According to WC, monoclinic NbMo (C2/m) has a theoretical band gap of 0.00 eV.
At the LDA level, CsBi2 (Fd-3m) shows a volume of 36.1 Å³/atom.
According to r²SCAN, triclinic Rb₂TeSeS₄ (P1) has a mean electron mass of 0.82 m_e.
According to PET-OMat-S (machine-learned potential), trigonal Ru₃Co₄Sn₂ (P3̄m1) (remark: not the ground state; without LO-TO splitting) has a top optical phonon of 252 cm-1.
According to MACE-MPA-0 (machine-learned potential), rhombohedral Sc₄RhAu₂Ga (R3̄m) has a shear modulus (Hill average) of 34.65 GPa, a Young's modulus (Hill average) of 91.65 GPa, an elastic constant C11 of 138.1 GPa, an elastic constant C12 of 65.35 GPa, an elastic constant C13 of 53.02 GPa and an elastic constant C33 of 155.1 GPa.
At the rVV10 level, MgSnO2 (Imma) shows a theoretical band gap of 1.81 eV.
At the r²SCAN level, rhombohedral PbSrPBr (R3m) (+0.5% strain applied along the [11̄00] axis) shows a theoretical smallest direct gap of 1.728 eV.
At the WC level, chalcopyrite AgAlSe₂ (+1.6% strain applied along the [110] axis) shows a theoretical smallest direct gap of 1.027 eV. In the lab, unstrained AgAlSe2 (I-42d) shows a band gap of 2.55 eV.
According to SevenNet-l3i5 (machine-learned potential), hexagonal TiNi₆Zn (P6̄m2) has a volume of 11.5 Å³/atom.
According to PBEsol, CsCl-type CuTi (remark: without LO-TO splitting) has a top optical phonon of 207 cm-1.
At the PBEsol+DMFT level, orthorhombic V₂SSe₃ (Pmn2₁) (constrained to the Sn₂SSe₃ lattice) shows a largest lasting moment of a d shell in the paramagnet of 1.611 μB, a largest instantaneous moment of a d shell of 2.237 μB and a mass enhancement of the quasiparticles of 3.030.
At the r²SCAN level, tetragonal SrLi₂Se₂ (I4₁/amd) shows a volume of 25.7 Å³/atom.
At the HSE06 level, Ti4CoCu8Al3 (P4/mmm) (-0.8% biaxial strain in the (001) plane) shows a theoretical band gap of 0.00 eV.
According to HSE06, rhombohedral Cs₄BeAs₂ (R3̄m) has a theoretical band gap of 1.47 eV.
At the LDA level, trigonal AgHf₂N₃ (P3̄m1) shows a theoretical band gap of 1.62 eV.
According to WC, HgMg3S4 (R3m) has a mean electron mass of 0.18 m_e.
At the vdW-DF2 level, MnPd2Al (P4/mmm) (remark: not the ground state) shows a net moment of 1.02 μB/atom.
According to PBEsol, CdSiAs2 (Ama2) has an energy of formation of 0.00 eV/atom. When CdSiAs2 (I-42d) is measured, the formation enthalpy is -74.5 kJ/mol.
According to HSE12, orthorhombic Au₄NiGa (Cmmm) has a theoretical band gap of 0.00 eV.
According to SevenNet-0 (machine-learned potential), CaCuF6 (R-3) has an energy of formation of -2.12 eV/atom.
According to r²SCAN, K2Cu (P6/mmm) has a density of 2.184 g/cm³, a mean distance to the nearest neighbour of 3.468 Å, a lattice constant a of 5.747 Å, a lattice constant c of 3.767 Å and a mean distance from the Cu site to its 14 nearest neighbours of 3.809 Å.
According to PBEsol+DMFT, trigonal MnSe₂ (P3̄m1) has a largest lasting moment of a d shell in the paramagnet of 2.981 μB and a largest instantaneous moment of a d shell of 3.252 μB.
At the HSE06 level, trigonal Ti₅Cu₃Co₂ (P3m1) shows a theoretical band gap of 0.00 eV.
At the PBEsol level, TaCoNiGa (P-42m) shows a density of states within about 0.4 eV of the Fermi level of 0.720 states/eV per atom, a spin polarisation near the Fermi level of -9.00 %, a highest zone-centre vibration of the computed cell of 239.0 cm⁻¹, a largest spin moment on one atom of 0.870 μB and an energy relative to the F-43m order of -11.69 meV/atom.
According to PET-MAD-S 1.6 (machine-learned potential), InAl3As2Bi2 (P3m1) has a volume of 28.6 Å³/atom.
According to HSE06, trigonal GeSi₂ (P3̄m1) has a theoretical smallest direct gap of 1.197 eV.
According to HSE06, tetragonal TiCoNi₂Ge₂ (P4mm) has a net moment of 0.56 μB/atom.
According to PBEsol, K2Ga2IBr5 (P1) (remark: without LO-TO splitting) has a top optical phonon of 210 cm-1.
According to LDA, BaCa3S4 (P4/mmm) has a theoretical band gap of 1.85 eV.
According to PBEsol, rhombohedral In₇NAs₃Bi₃ (R3m) has a volume of 30.1 Å³/atom.
At the HSE06+D3 level, C5H5NO3S (P21/c) (at 1.5 GPa) (remark: doubtful) shows a hole mass (harmonic mean over directions) of 6.758 m_e.
According to r2SCAN+D3(BJ), triclinic C₆Al₂Cl₁₀N₂S₄ (P1̄) (pressure: 4.5 GPa) has a theoretical smallest direct gap of 1.023 eV.